Calculated properties

crystal; space group; case; functional; remark; result; experimental value
NbWMo2S8; P3m1; +2% biaxial strain in the (0001) plane, other dimensions held; PBE+D3(BJ); doubtful; density of states within about 0.4 eV of the Fermi level 0.190 states/eV per atom; -
Si6GeC5; P31m, no. 157; uniaxial strain ∥ [11-20]: +3%, transverse dimensions constant; LAK; -; hole mass (harmonic mean over directions) 0.517 m_e; -
KSbS2; R-3m, no. 166; -; MACE-MPA-0+D3(BJ) (machine-learned potential); -; lowest optical phonon at the zone centre (negative if imaginary) 58.35 cm⁻¹; -
hcp Ag; P63/mmc; -; optB88-vdW; -; "density of states within about 0.2 eV of the Fermi level 0.282 states/eV per atom; mean Fermi velocity 13.58 10⁵ m/s"; -
LiBi; P4/mmm; +0.8% uniaxial strain along [100]; DFT (PBEsol); -; longest distance from Li to its first shell of neighbours 3.356 Å; -
Pb6S5Se; P-3m1, no. 164; biaxially strained by -1.2% in the (0001) plane; RPBE; -; computed smallest direct gap 0.548 eV; -
C (carbon); Fd-3m, no. 227; -; BLYP; -; volume 6.0 Å³ per atom; volume 5.67 Å³/atom (323 K, diffraction)
rutile stannic oxide; -; at 4.5 GPa; DFT (PBE); "doubtful; without LO-TO splitting"; highest zone-center phonon frequency 741 cm⁻¹; SnO2 (rutile, P42/mnm) at ambient pressure: highest zone-centre phonon 777 cm⁻¹ (single crystal, B2g mode)
Zr2AlC MAX phase; P63/mmc, no. 194; at 3 GPa; DFT (PBE); -; density of states within about 0.2 eV of the Fermi level 0.340 states/eV per atom; -
Ba2ZrPbO6; P4/mmm, no. 123; -; PET-MAD-S 1.6 (machine-learned potential); -; elastic constant C44 76.52 GPa; -
NaLaAl2Ge2; Pmm2, no. 25; -; PET-MAD-S 1.6 (machine-learned potential); -; bulk modulus 54 GPa; -
SbNbC2; -; sheet, -1.2% uniaxial strain in its plane, at right angles to a shortest lattice vector; DFT-LDA; -; mean electron effective mass 0.26 electron masses; -
NiHI; P63/mmc, no. 194; -; r2SCAN meta-GGA; doubtful; density of states within about 0.2 eV of the Fermi level 0.447 states/eV per atom; -
Nb2MoWS8; -; sheet, +1% biaxial strain in its plane; GFN1-xTB (tight binding); -; computed band gap 0.00 eV; -
CdRuPBi; R3m; -; PET-OMAD-S (machine-learned potential); -; volume 21.1 Å³ per atom; -
W4S7Se; Pm, no. 6; -0.5% [010] uniaxial strain; rev-vdW-DF2; -; computed band gap 0.82 eV; -
GaSbO4 (gallium antimonate); P3121, no. 152; -; PBE+D3(BJ); -; computed smallest direct gap 2.007 eV; -
2H delafossite copper(I) aluminate; -; -; HSE06 hybrid DFT; -; computed band gap 3.55 eV; -
6H-carborundum; -; -; Vashishta (force field); -; volume 10.3 Å³ per atom; volume 10.36 Å³/atom (6-layer polytype, diffraction)
CeRu2Si2; I4/mmm, no. 139; -; PET-OMat-S (machine-learned potential); -; volume 17.1 Å³ per atom; volume 17.15 Å³/atom (diffraction)
NiCu3; Cmmm; at 3 GPa; r2SCAN meta-GGA; -; "lattice constant a 2.652 Å; lattice constant b 4.075 Å; lattice constant c 8.167 Å; density 9.380 g/cm³; mean distance to the nearest neighbour 2.418 Å; shortest distance from Ni to its first shell of neighbours 2.413 Å"; -
InGa3Se3S; P3m1; +2% biaxial strain in the (0001) plane, other dimensions held; r2SCAN+rVV10; -; "hole mass (harmonic mean over directions) 0.324 m_e; energy relative to the unstrained cell 7.369 meV/atom; mean in-plane stress, positive in tension 2.267 GPa"; -
SnReSe4; P3m1, no. 156; at 1 GPa; DFT-LDA; -; "density of states within about 0.2 eV of the Fermi level 0.574 states/eV per atom; spin polarisation near the Fermi level 34.20 %; largest spin moment on one atom 0.647 μB"; -
IrPtGeSi; Pm; -; PET-OMAD-S (machine-learned potential); -; bulk modulus 188 GPa; -
Ga2Al4NAs5; P3m1, no. 156; -; PET-OMAD-S (machine-learned potential); -; "shear modulus (Hill average) 23.15 GPa; Young's modulus (Hill average) 63.06 GPa; elastic constant C11 102.1 GPa; elastic constant C12 81.26 GPa; elastic constant C13 39.99 GPa; elastic constant C33 158.2 GPa"; -
GaAl3N4; Cm, no. 8; biaxially strained by -1.2% in the (001) plane; DFT (PBEsol); -; volume 10.5 Å³ per atom; -
BaSnO2; Cmc21, no. 36; -; LAK; -; computed band gap 1.74 eV; -
LiGe3P3; Pmc21, no. 26; -; DFT (PBEsol); doubtful: it includes the strain energy of another functional's geometry; formation energy -0.19 eV per atom; -
GaIn2N3; P3m1, no. 156; -; DFT (PBEsol); -; "density 6.702 g/cm³; mean distance to the nearest neighbour 2.045 Å; lattice constant a 3.416 Å; lattice constant c 16.74 Å; mean distance from the In site to its 4 nearest neighbours 2.130 Å"; -
PtOTe; P3m1, no. 156; -; DFT (PBEsol); doubtful: it includes the strain energy of another functional's geometry; formation energy -0.19 eV per atom; -
MnZn5O6; P3m1; +1.5% uniaxial strain along [11-20]; DFT (PBE); -; "density of states within about 0.4 eV of the Fermi level 0.057 states/eV per atom; spin polarisation near the Fermi level 65.89 %; largest spin moment on one atom 4.320 μB; energy relative to the unstrained cell 0.874 meV/atom; uniaxial stress, positive in tension 1.569 GPa"; -
HfZrMo4; F-43m; at 10 GPa; r2SCAN+D3(BJ)-ATM+SOC; -; volume 17.2 Å³ per atom; -